Calculated properties

- Pb2SeTe (P4/mmm): DFT (r2SCAN) atomic volume 32.3 Å^3/atom
- zinc-blende CdS (F-43m), -1% biaxial strain in the (001) plane: DFT-PBE atomic volume 25.9 Å^3/atom [experiment: unstrained CdS (F-43m): volume 24.81 Å³/atom (diffraction)]
- sodium bismuth tin oxide (NaBiSn₂O₆) (R3, rhombohedral), at 4 GPa: DFT (LDA) atomic volume 12.3 Å^3/atom
- tungsten titanium ruthenium oxide (W₂TiRuO₈) (P2/m, monoclinic), +2% biaxial strain in the (001) plane: DFT-PBEsol atomic volume 10.9 Å^3/atom
- BaFe2V2O9 (Cmc21): PBE+U atomic volume 15.1 Å^3/atom
- europium zinc silicide (EuZnSi) (Immm, orthorhombic), -1.6% biaxial strain in the (100) plane: DFT-PBEsol atomic volume 20.1 Å^3/atom [experiment: unstrained EuZnSi (P63/mmc): volume 23.02 Å³/atom (diffraction)]
- cadmium manganese telluride (CdMnTe₂) (R3m, rhombohedral): MACE-MPA-0 (machine-learned potential) (remark: not the ground state) atomic volume 34.9 Å^3/atom
- Mg₄SnSiO₈ (F4̄3m, cubic): SCAN atomic volume 10.3 Å^3/atom
- cesium tungsten chloride (CsW₃Cl₉) (P3̄, trigonal), -1.6% biaxial strain in the (0001) plane: DFT-PBEsol atomic volume 26.6 Å^3/atom
- Si (Pm-3m), at 2.5 GPa: GFN1-xTB (tight binding) atomic volume 17.0 Å^3/atom [experiment: Si (Fd-3m) at ambient pressure: volume 20.02 Å³/atom (298 K, diffraction)]
- Mn₂FeNi₉ intermetallic (Cmmm, orthorhombic), +1% biaxial strain in the (001) plane: DFT-PBEsol atomic volume 10.8 Å^3/atom
- GeScBiTe4 (I-4m2): DFT-PBEsol atomic volume 30.7 Å^3/atom
- rutile NbO₂: CHGNet 0.3.0 (machine-learned potential) atomic volume 12.2 Å^3/atom [experiment: NbO2 (I41/a): volume 11.71 Å³/atom (diffraction)]
- Pb₃NSb (Pm3̄m, cubic): MACE-MPA-0 (machine-learned potential) atomic volume 26.3 Å^3/atom
- titanium iridium silicide (TiIrSi₂) (P4/mmm, tetragonal): DFT (LDA) atomic volume 13.3 Å^3/atom
- Tl₂SnGeCl₆ (P4/mmm, tetragonal): DFT-PBEsol atomic volume 29.9 Å^3/atom
- titanium tungsten oxide (TiWO₅) (I4mm, tetragonal): DFT-PBE atomic volume 17.8 Å^3/atom
- In₃SbBi₂ (P3m1, trigonal): PET-OMAD-S (machine-learned potential) atomic volume 36.8 Å^3/atom
- rhombohedral K2Sn2O3 (R-3m): DFT-PBE atomic volume 22.5 Å^3/atom [experiment: volume 21.28 Å³/atom (diffraction)]
- Ti₃SiO₈ (C2/m, monoclinic): PET-OMat-S (machine-learned potential) atomic volume 10.0 Å^3/atom
- PtNi₃Al₄ intermetallic (Pm, monoclinic): DFT-PBEsol atomic volume 12.6 Å^3/atom
- HfZrTi2O8 (C2/m), +0.5% biaxial strain in the (100) plane: DFT (r2SCAN) atomic volume 11.6 Å^3/atom
- Y₂CoIn₈ intermetallic (P4/mmm, tetragonal): DFT-PBE atomic volume 23.6 Å^3/atom
- NiSi2 (Fm-3m): DFT (r2SCAN) atomic volume 13.0 Å^3/atom [experiment: volume 13.17 Å³/atom (diffraction)]